Calculations on InGa2N2As (P3m1) with PW91 yield a density of states within about 0.2 eV of the Fermi level of 0.120 states/eV per atom.

With PBE+SOC, we obtain for InSb (P4/mmm) a calculated band gap of 0.00 eV. Experimentally, InSb (sphalerite, F-43m) has a band gap of 0.17 eV (300 K, direct).

With rSCAN, we obtain for WC-type TaN a density of states within about 0.2 eV of the Fermi level of 0.027 states/eV per atom.

With PBEsol, we obtain for ordered Sn$_{0.2}$Si$_{0.8}$ (R3m) (+1.2% biaxial strain parallel to (0001)) a volume of 23.0 Å³ per atom.

With PBEsol, we obtain for fluorite-type Al$_2$Pt (remark: without LO-TO splitting) a top optical phonon of 305 cm⁻¹.

Calculations on NiAs-type MoN (P6$_3$/mmc) (under an applied pressure of 2.5 GPa) with r²SCAN+rVV10 yield a density of states within about 0.2 eV of the Fermi level of 0.450 states/eV per atom and a mean Fermi velocity of 7.228 10⁵ m/s.

Calculations on PtPbF$_6$ (R$\bar{3}$m) with GLLB-SC yield a calculated smallest direct gap of 3.675 eV.

With SevenNet-0 (machine-learned potential), we obtain for FeCo$_3$ (C2/m) (-2.4% biaxial strain parallel to (001)) an energy relative to the unstrained cell of 7.091 meV/atom and a mean in-plane stress, positive in tension of -4.353 GPa.

Calculations on ordered Hf$_{0.75}$Zr$_{0.25}$O$_2$ (Amm2) with r²SCAN yield a mean electron mass of 0.95 electron masses.

Calculations on ordered W$_{0.4}$Mo$_{0.6}$ (C2/m) (uniaxially strained by -1.5% along [100]) with EAM (force field) yield a volume of 15.7 Å³ per atom.

With SevenNet-l3i5+D3(BJ) (machine-learned potential), we obtain for ordered MgS$_{0.5}$Se$_{0.5}$ (P3m1) (uniaxially strained by -1% along [0001]) an energy relative to the unstrained cell of 0.398 meV/atom and a uniaxial stress, positive in tension of -0.522 GPa.

Calculations on SnNbBa$_2$O$_6$ (P4/mmm) (-1.5% biaxial strain parallel to (001)) with PBE yield a lattice constant a of 4.139 Å, a lattice constant c of 8.569 Å, a density of 6.587 g/cm³, a mean distance to the nearest neighbour of 2.215 Å, a shortest distance from Nb to its first shell of neighbours of 1.981 Å and a longest distance from Nb to its first shell of neighbours of 2.069 Å.

With WC, we obtain for Ga2PSb (P4/mmm) (on the lattice of In2PSb) a calculated band gap of 0.00 eV.

Calculations on PtTiSi (Pnma) (+1.6% biaxial strain parallel to (001)) with PBEsol yield an energy relative to the unstrained cell of 7.944 meV/atom and a mean in-plane stress, positive in tension of 5.418 GPa.

Calculations on CrB-type YSi (-2.4% biaxial strain parallel to (100)) with PBE yield a lattice constant a of 4.348 Å, a lattice constant b of 10.30 Å, a lattice constant c of 3.745 Å, a density of 4.631 g/cm³, a mean distance to the nearest neighbour of 2.684 Å and a shortest distance from Si to its first shell of neighbours of 2.454 Å. As measured, YSi (Cmcm) has a = 4.251, b = 10.526, c = 3.826 Å (on the paper's own axes). As measured, unstrained YSi (Cmcm) has a density of 4.53 g/cm³ (X-ray).

With PBEsol, we obtain for MgGeN$_2$ (R3m) a lowest optical phonon at the zone centre (negative if imaginary) of 150.5 cm⁻¹.